First-principles data

compound, space group, functional, remark, result, expt.
MnPrO4, No. 141, r²SCAN, 4f moments left out, largest atomic moment 1.43 μB; magnetisation 0.00 T; lead of parallel spins over the best other order -8 meV per magnetic atom, -
RhCeGe, No. 62, r²SCAN, -, largest atomic moment 0.79 μB; magnetisation 0.00 T; size of the spin polarisation at Fermi level 0.00 %; lead of parallel spins over the best other order -9 meV per magnetic atom, -
Fe5B2, Cmmm, revTPSS, -, largest atomic moment 2.44 μB; magnetisation 1.90 T; size of the spin polarisation at Fermi level 2 %; lead of parallel spins over the best other order 10 meV per magnetic atom, -
NiFe3, No. 65, r²SCAN, -, largest atomic moment 2.86 μB; magnetisation 2.24 T; size of the spin polarisation at Fermi level 63 %; lead of parallel spins over the best other order 42 meV per magnetic atom, -
rock-salt MnN, Fm-3m, r²SCAN, -, largest atomic moment 3.30 μB; magnetisation 0.00 T; size of the spin polarisation at Fermi level 0.00 %; lead of parallel spins over the best other order -121 meV per magnetic atom, "MnN (θ, tetragonally distorted rocksalt, I4/mmm): ordered moment 3.3 μB (for Mn, 298 K, neutron powder diffraction)"
B2 HfCo, Pm-3m, r²SCAN, -, largest atomic moment 1.44 μB; magnetisation 0.35 T; size of the spin polarisation at Fermi level 63 %; lead of parallel spins over the best other order 34 meV per magnetic atom, -
MnBO3, No. 15, r2SCAN+U, -, largest atomic moment 3.41 μB; magnetisation 1.02 T; lead of parallel spins over the best other order 8 meV per magnetic atom, -
Cu11Mn13O32, C2/m, r²SCAN, -, largest atomic moment 3.32 μB; magnetisation 0.78 T; lead of parallel spins over the best other order -24 meV per magnetic atom, -
Co23B6, Fm-3m, r²SCAN, -, largest atomic moment 2.23 μB; magnetisation 1.444 T; size of the spin polarisation at Fermi level 54 %; lead of parallel spins over the best other order 23 meV per magnetic atom, -
Ni8Fe, No. 139, r²SCAN, -, largest atomic moment 3.11 μB; magnetisation 1.05 T; size of the spin polarisation at Fermi level 57.9 %; lead of parallel spins over the best other order 57 meV per magnetic atom, -
HfEuF7, No. 11, r2SCAN+rVV10, the magnetic order is undecided, largest atomic moment 5.86 μB; magnetisation 0.49 T; lead of parallel spins over the best other order 0.0 meV per magnetic atom, -
HoMnSn2, Pbam, r²SCAN, 4f moments left out; the magnetic order is undecided, largest atomic moment 3.91 μB; magnetisation 0.47 T; size of the spin polarisation at Fermi level 14 %; lead of parallel spins over the best other order 3 meV per magnetic atom, -
ordered Zr0.75Ti0.25Fe2, No. 160, r²SCAN, -, largest atomic moment 2.53 μB; magnetisation 0.94 T; size of the spin polarisation at Fermi level 4 %, -
Fe7W6, No. 166, r²SCAN, -, largest atomic moment 2.63 μB; magnetisation 0.00 T; size of the spin polarisation at Fermi level 0.00 %; lead of parallel spins over the best other order -10 meV per magnetic atom, -
MnTeO3, No. 62, r2SCAN+U, -, largest atomic moment 4.26 μB; magnetisation 0.00 T; lead of parallel spins over the best other order -18 meV per magnetic atom, -
AlFe8, No. 148, r²SCAN, -, largest atomic moment 2.76 μB; magnetisation 2.20 T; size of the spin polarisation at Fermi level 34 %; lead of parallel spins over the best other order 253 meV per magnetic atom, -
NiAs-type TiSe, -, r²SCAN, -, largest atomic moment 1.03 μB; magnetisation 0.00 T; size of the spin polarisation at Fermi level 0.00 %; lead of parallel spins over the best other order -60.9 meV per magnetic atom, -
Mo3Gd2O12, No. 15, r2SCAN+U, the magnetic order is undecided, largest atomic moment 6.88 μB; magnetisation 0.70 T, -
TaCoNi2, Amm2, r²SCAN, -, largest atomic moment 0.67 μB; magnetisation 0.00 T; size of the spin polarisation at Fermi level 0.00 %; lead of parallel spins over the best other order -7 meV per magnetic atom, -
Ga3IrEu2, No. 194, r²SCAN, the magnetic order is undecided, largest atomic moment 6.78 μB; magnetisation 0.00 T; size of the spin polarisation at Fermi level 0.00 %; lead of parallel spins over the best other order -2 meV per magnetic atom, -
Sr3Fe2O5Br2, I4/mmm, HSE06+D3, -, largest atomic moment 3.79 μB; magnetisation 0.00 T; lead of parallel spins over the best other order -283 meV per magnetic atom, "ordered moment 4.08 μB (for Fe, 4 K, neutron powder diffraction)"
MnZrGe, No. 62, r²SCAN, -, largest atomic moment 3.46 μB; magnetisation 0.00 T; size of the spin polarisation at Fermi level 0.00 %; lead of parallel spins over the best other order -47 meV per magnetic atom, -
CoCs2F5, No. 65, HSE06, -, largest atomic moment 3.16 μB; magnetisation 0.00 T; lead of parallel spins over the best other order -47 meV per magnetic atom, -
CrTbO3, No. 62, r²SCAN, 4f moments left out, largest atomic moment 2.33 μB; magnetisation 0.00 T; lead of parallel spins over the best other order -37 meV per magnetic atom, "ordered moment 8.38 μB (for Tb, neutron diffraction)"
WVO4, No. 60, r2SCAN+U+rVV10, -, largest atomic moment 1.54 μB; magnetisation 0.55 T; size of the spin polarisation at Fermi level 100 %; lead of parallel spins over the best other order 8 meV per magnetic atom, -
FeCaSi2O6, No. 15, r2SCAN+U, -, largest atomic moment 3.48 μB; magnetisation 0.00 T; lead of parallel spins over the best other order -2 meV per magnetic atom, -
BaRh2, Fd-3m, r²SCAN, -, largest atomic moment 0.28 μB; magnetisation 0.10 T; size of the spin polarisation at Fermi level 34 %; lead of parallel spins over the best other order 8.9 meV per magnetic atom, -
Al2Fe3Si, No. 164, r²SCAN, the magnetic order is undecided, largest atomic moment 1.12 μB; magnetisation 0.00 T; size of the spin polarisation at Fermi level 0.00 %; lead of parallel spins over the best other order -2 meV per magnetic atom, -
CrPtSbO6, No. 102, r2SCAN+U, -, largest atomic moment 2.41 μB; magnetisation 0.00 T; lead of parallel spins over the best other order -3 meV per magnetic atom, -
Mo4Sr4O11, No. 123, r²SCAN, -, largest atomic moment 0.95 μB; magnetisation 0.00 T; size of the spin polarisation at Fermi level 0.00 %, -
Ni2ZnO4, No. 88, PBEsol, the magnetic order is undecided, largest atomic moment 0.74 μB; magnetisation 0.34 T; size of the spin polarisation at Fermi level 95 %; lead of parallel spins over the best other order 2 meV per magnetic atom, -
trirutile WV2O6, -, r2SCAN+U, -, largest atomic moment 1.51 μB; magnetisation 0.00 T; lead of parallel spins over the best other order -20 meV per magnetic atom, "ordered moment 0.9 μB (for V, neutron powder diffraction)"